PET-OMAD-S (machine-learned potential) predicts that tetragonal SnGaMg₄ (space group P4/mmm, #123) (remark: without LO-TO splitting) has a highest zone-center phonon frequency of 231 cm⁻¹.
DFT (r2SCAN) gives VRuIrGa (space group F-43m) (at 3 GPa) (remark: without LO-TO splitting) a highest zone-center phonon frequency of 244 cm⁻¹.
DFT-PBEsol gives tetragonal Ga₃Rh₂Ni (space group P4/mmm, #123) (remark: without LO-TO splitting) a highest zone-center phonon frequency of 239 cm⁻¹.
DFT-PBEsol predicts that tetragonal Bi₂AlIn (space group I4̄2d, #122) (in the InGaBi₂ lattice) (remark: without LO-TO splitting) has a highest zone-center phonon frequency of 281 cm⁻¹.
hybrid DFT (HSE06) gives cubic VAu₃Se₄ (space group P4̄3m, #215) ((110)-plane biaxial strain: +1.5%) (remark: without LO-TO splitting) a highest zone-center phonon frequency of 301 cm⁻¹.
PET-OMAD-S+D3(BJ) (machine-learned potential) predicts that MgZn5Te6 (space group Pmm2) (remark: without LO-TO splitting) has a highest zone-center phonon frequency of 285 cm⁻¹.
DFT (r2SCAN) gives cubic K₂CsP (space group Fm3̄m, #225) (in the RbK₂P lattice) (remark: without LO-TO splitting) a highest zone-center phonon frequency of 141 cm⁻¹.
DFT (r2SCAN) gives orthorhombic CuLi₄NBrCl (space group Imm2, #44) ((010)-plane biaxial strain: -1%) (remark: without LO-TO splitting) a highest zone-center phonon frequency of 806 cm⁻¹.
hybrid DFT (HSE06) predicts that rhombohedral Zn₃Ca₂Si (space group R3̄m, #166) (remark: without LO-TO splitting) has a highest zone-center phonon frequency of 222 cm⁻¹.
DFT-PBEsol predicts that orthorhombic Sc₃As₂Se (space group Immm, #71) (remark: without LO-TO splitting) has a highest zone-center phonon frequency of 262 cm⁻¹.
HSEsol gives SnZrCl6 (space group R-3) (on the lattice of SnZrBr6) (remark: without LO-TO splitting) a highest zone-center phonon frequency of 329 cm⁻¹.
PET-OMat-S (machine-learned potential) predicts that orthorhombic Al₃Zn₂Mg (space group Cmmm, #65) (remark: without LO-TO splitting) has a highest zone-center phonon frequency of 291 cm⁻¹.
SevenNet-0+D3(BJ) (machine-learned potential) gives cubic perovskite CdCsCl₃ (+4.5% biaxial strain parallel to (001), zero out-of-plane strain) (remark: without LO-TO splitting) a highest zone-center phonon frequency of 199 cm⁻¹.
PBE0 predicts that spinel CdIn2O4 (space group Fd-3m) (+1% uniaxial strain along [001], other dimensions held) (remark: without LO-TO splitting) has a highest zone-center phonon frequency of 604 cm⁻¹.
DFT (r2SCAN) gives monoclinic Mo₂SrBaO₈ (space group Pm, #6) (+1.6% biaxial strain parallel to (100), zero out-of-plane strain) (remark: without LO-TO splitting) a highest zone-center phonon frequency of 918 cm⁻¹. Experimentally, unstrained Mo2SrBaO8 (alloy, I41/a) has a highest zone-centre phonon of 892 cm⁻¹ (FT-Raman).
SevenNet-l3i5 (machine-learned potential) gives orthorhombic MoWSi₂ (space group Imm2, #44) (remark: without LO-TO splitting) a highest zone-center phonon frequency of 462 cm⁻¹.
DFT (r2SCAN) gives KScIn2Br6 (space group R3) (remark: without LO-TO splitting) a highest zone-center phonon frequency of 226 cm⁻¹.
DFT-PBEsol predicts that KRbAuBr3I (space group Pm) (remark: without LO-TO splitting) has a highest zone-center phonon frequency of 180 cm⁻¹.
DFT (r2SCAN) gives orthorhombic AlGaAsSb (space group Pmc2₁, #26) (remark: without LO-TO splitting) a highest zone-center phonon frequency of 352 cm⁻¹.
DFT-PBEsol gives tetragonal Ru₃NbTaTi (space group P4mm, #99) (remark: without LO-TO splitting) a highest zone-center phonon frequency of 289 cm⁻¹.
DFT-PBEsol predicts that MoIr2Al (space group P4/mmm) (remark: without LO-TO splitting) has a highest zone-center phonon frequency of 372 cm⁻¹.
MEAM (force field) gives L12 FePt3 (space group Pm-3m) (+0.8% biaxial strain in the (001) plane) (remark: not the ground state; without LO-TO splitting) a highest zone-center phonon frequency of 213 cm⁻¹.
DFT-PBEsol gives tetragonal Pt₂YSi₂ (space group I4/mmm, #139) (remark: without LO-TO splitting) a highest zone-center phonon frequency of 458 cm⁻¹.
MACE-MPA-0 (machine-learned potential) gives tetragonal TlLi₂SbO₄ (space group I4̄2m, #121) (remark: without LO-TO splitting) a highest zone-center phonon frequency of 676 cm⁻¹.